Crystal  Space group  Functional  V/N [Å³ per atom]  measured
chalcopyrite-type GeP2Zn  -  r2SCAN  19.9  volume = 20.05 Å³/atom (diffraction)
Cs2Ge2O5  Cc, #9  r2SCAN  20.6  -